DFT results

HSE06@PBE predicts that double perovskite Ba2MgWO6 in Fm-3m (at 2.5 GPa) has a calculated smallest valence-to-conduction band gap at the same k-point of 4.794 eV.

PBE0@PBE gives TlYS2 in R-3m (on the lattice of TlBiS2) a calculated smallest valence-to-conduction band gap at the same k-point of 3.556 eV.

PBEsol0 predicts that RbN₃ in P4/mmm, #123 (biaxial ε_∥ = +1.5%, (100) plane) has a calculated smallest valence-to-conduction band gap at the same k-point of 5.616 eV.

PBE0@PBE predicts that ZrPtGe in F4̄3m, #216 (biaxial ε_∥ = +1%, (111) plane) has a calculated smallest valence-to-conduction band gap at the same k-point of 3.012 eV.

DFT (r2SCAN) gives alpha-quartz SiO2 in P3121 (+1.5% biaxial strain in the (0001) plane) a calculated smallest valence-to-conduction band gap at the same k-point of 6.678 eV. Measurements on unstrained SiO2 (P42/mnm) find an optical gap of 8.75 eV (single crystal, 290 K, optical absorption threshold).

HSEsol gives half-Heusler TaCoSn a calculated smallest valence-to-conduction band gap at the same k-point of 1.954 eV.

HSE06@PBE gives SnSi3 in P-4m2 a calculated smallest valence-to-conduction band gap at the same k-point of 0.998 eV.

hybrid DFT (HSE06) predicts that LaCuS₂ in R3̄m, #166 has a calculated smallest valence-to-conduction band gap at the same k-point of 3.674 eV.

DFT (PBE) predicts that ordered AlP₀.₅As₀.₅ in P4̄m2, #115 ((001) biaxial strain, ε_∥ = +2%, ε_⊥ = 0) has a calculated smallest valence-to-conduction band gap at the same k-point of 1.524 eV.

DFT (PBEsol) gives marcasite FeS₂ (+3% [001] uniaxial strain, lateral dimensions fixed) a calculated smallest valence-to-conduction band gap at the same k-point of 1.152 eV.

PBE0@PBE gives GaN (4 GPa) a calculated smallest valence-to-conduction band gap at the same k-point of 4.031 eV. As measured, GaN (hexagonal, P63mc) at ambient pressure has a band gap of 3.5 eV (0 K).

DFT (PBEsol) predicts that ZnAl2O4 spinel in Fd-3m (+2.4% uniaxial strain along [001]) has a calculated smallest valence-to-conduction band gap at the same k-point of 3.919 eV.

DFT (PBEsol) predicts that BeHgS₂ in R3m, #160 (uniaxially strained by +2.4% along [0001]) has a calculated smallest valence-to-conduction band gap at the same k-point of 0.558 eV.

HSE06@PBE gives Al3PSb2 in I-4m2 (+3.38% shear strain between [001] and [100]) a calculated smallest valence-to-conduction band gap at the same k-point of 1.402 eV.

hybrid DFT (HSE06) gives half-Heusler HfNiSi (2 GPa) a calculated smallest valence-to-conduction band gap at the same k-point of 1.580 eV.

HSE06@PBE gives RbLuSe₂ in R3̄m, #166 a calculated smallest valence-to-conduction band gap at the same k-point of 3.575 eV.

GW (G0W0@PBE) gives ZnO a calculated smallest valence-to-conduction band gap at the same k-point of 1.837 eV. In the lab, ZnO (P63mc) shows a band gap of 3.37 eV (powder, 10 K, photoluminescence).

HSE06@PBE gives ordered Mg₀.₅Zn₀.₅Se in R3m, #160 a calculated smallest valence-to-conduction band gap at the same k-point of 2.634 eV.

rSCAN gives LiBeAs in P4/nmm, #129 (in the LiBeP lattice) a calculated smallest valence-to-conduction band gap at the same k-point of 1.749 eV.

PBE+D3 predicts that ordered Mg₀.₅Hg₀.₅S in P4̄m2, #115 has a calculated smallest valence-to-conduction band gap at the same k-point of 1.346 eV.

GW (G0W0@PBE) predicts that ZnSiN₂ in P3m1, #156 (biaxial ε_∥ = +2%, (0001) plane) has a calculated smallest valence-to-conduction band gap at the same k-point of 1.748 eV.

DFT (PBEsol) gives rock-salt NaBr (+2% [001] uniaxial strain, lateral dimensions fixed) a calculated smallest valence-to-conduction band gap at the same k-point of 4.012 eV. Experiment gives unstrained NaBr (Fm-3m) a band gap of 7.1 eV.

GW (G0W0@PBE) predicts that 3C-SiC in F-43m (at 4 GPa) has a calculated smallest valence-to-conduction band gap at the same k-point of 5.650 eV. In experiments on SiC (cubic, F-43m) at ambient pressure, the smallest direct gap is 6.0 eV (300 K).

HSE06@PBE predicts that CdZn₂Se₃ in I4̄m2, #119 (in the MgZn₂Se₃ lattice) has a calculated smallest valence-to-conduction band gap at the same k-point of 2.002 eV.